Calculated properties

tetragonal CuGaCl4 [P-42c, No. 112]
functional: the Bethe-Salpeter equation (on r2SCAN's bands)
S1 exciton binding energy (BSE): 0.727 eV
E(first bright exciton) − E(S1): 0.000 meV
total oscillator strength f_tot of the first bright exciton: 0.31 per nm³
oscillator strength of the first bright exciton along its strongest polarization direction: 0.9 per nm³
E(S1) − E(T1): 96.5 meV

LaIn2 [P6/mmm]
functional: r2SCAN
volume: 28.3 Å3/atom

orthorhombic LaAu3TlIn3 [Pmm2, No. 25]
functional: r2SCAN
theoretical density: 10.91 g cm⁻³
decomposition energy (negative if stable): 47 meV/atom
crystal binding energy relative to isolated atoms: 3.41 eV per atom
DOS at EF: 0.41 per eV per atom

Nd2Ti2O5S2 [I4/mmm]
functional: r2SCAN
static εr: 87.1

triclinic BaCrF8 [P-1, No. 2]
functional: r2SCAN+rVV10
total magnetic moment per atom: 0.12 Bohr magnetons per atom

cubic lithium oxide [Fm-3m, No. 225]
functional: PBEsol
volume: 8.0 Å3/atom
experiment: volume 8.23 Å³/atom (diffraction)

hexagonal lead telluride [P63/mmc, No. 194]
functional: r2SCAN+rVV10
total magnetic moment per atom: 0.00 Bohr magnetons per atom

orthorhombic calcium thiocyanate [Pnnm, No. 58]
functional: r2SCAN
E_form: -0.48 eV per atom

LuIr2BeSi [I4mm]
functional: r2SCAN
volume: 15.2 Å3/atom

trigonal MgAlTe2I [P3m1, No. 156]
functional: r2SCAN+rVV10
total magnetic moment per atom: 0.00 Bohr magnetons per atom

monoclinic HfCl2F2 [P2/c, No. 13]
functional: rev-vdW-DF2
total magnetic moment per atom: 0.00 Bohr magnetons per atom

hexagonal CaGaAl [P-6m2, No. 187]
functional: r2SCAN
theoretical density: 3.32 g cm⁻³
crystal binding energy relative to isolated atoms: 3.28 eV per atom
DOS at EF: 0.406 per eV per atom

monoclinic Zn2SeCl2 [C2, No. 5]
functional: r2SCAN+rVV10
me*: 0.31 m_e

LaNiSi3 [I4mm]
functional: phonons alone in r2SCAN, at 300 K
electronic mean free path ℓ at T = 300 K calculated with r²SCAN: 13.6 nm

orthorhombic MgV2Al4Si [Pmm2, No. 25]
functional: PBE
volume: 14.8 Å3/atom

NiAlSi2 [P3m1]
functional: a learned potential, quasi-harmonic to first order, on a structure that the potential relaxed and DFT didn't
average linear thermal expansion coefficient at 300 K (machine-learning potential): 7.6 ×10⁻⁶ K⁻¹
mean linear thermal expansion coefficient from 300 to 1000 K predicted by a machine-learning potential: 8.6 ×10⁻⁶ K⁻¹
MLIP-predicted mode-averaged Gruneisen parameter at T = 300 K: 1.23
thermal pressure coefficient at 300 K from a machine-learning potential: 2.81 MPa/K
linear thermal expansion coefficient along the a axis at 300 K from a machine-learning potential: 7.6 ×10⁻⁶ K⁻¹
coefficient of thermal expansion in the b direction at 300 K calculated with a machine learning interatomic potential: 7.6 ×10⁻⁶ K⁻¹

trigonal LaMgAsI2 [P3m1, No. 156]
functional: r2SCAN+rVV10
me*: 0.90 m_e

hexagonal Hf3Zr3ReBi2 [P-62m, No. 189]
functional: r2SCAN
E_form: -0.33 eV per atom

2H-LiTaS2 [P63/mmc]
functional: r2SCAN
pressure derivative of the highest zone-centre vibrational frequency: 7.94 cm⁻¹ per GPa
Gruneisen parameter of the highest-frequency Gamma-point phonon: 1.52
dω/dP of the highest Raman-active mode: 3.12 cm⁻¹ per GPa
lowest Grüneisen coefficient of Brillouin-zone-centre vibrations with frequencies exceeding 50 cm⁻¹: 0.68
bulk modulus from hydrostatic compression: 89 GPa
maximum phonon frequency ω_max at the Gamma point (no NAC): 465 cm⁻¹

cubic Ba2IrNbO6 [Fm-3m, No. 225]
functional: r2SCAN+rVV10
remark: without LO-TO splitting
highest-frequency Γ mode without LO–TO splitting: 784 cm⁻¹

orthorhombic CaPbBr4 [P21212, No. 18]
functional: r2SCAN
me*: 1.98 m_e

tetragonal BaPdAl3 [I4mm, No. 107], wavelength: 633, thickness: 10
functional: PBEsol
CIELAB b*: 5
chroma √(a*² + b*²): 5
solar absorptance αs (flat surface): 35 %
luminous transmittance in daylight (10 nm film): 32 %
hyperbolic window width ΔE: 0.00 eV
difference in %R between polarizations (λ = 633 nm): 18 points

Cd3ZnTe4 [I-42m], temperature: 300, bands: hse06, carriers: electrons, doping: 19
functional: perturbation theory (r2SCAN)
ε∞ used in AMSET: 7.6

rhombohedral YThCTe [R3m, No. 160]
functional: PBEsol, quasi-harmonic to first order
PBEsol coefficient of linear thermal expansion (CLTE) at 300 K, averaged over the three axes: 8.9 ×10⁻⁶ K⁻¹
PBEsol mean coefficient of linear thermal expansion (CLTE) between 300 and 1000 K: 9.5 ×10⁻⁶ K⁻¹
average Grüneisen parameter at 300 K (PBEsol): 1.54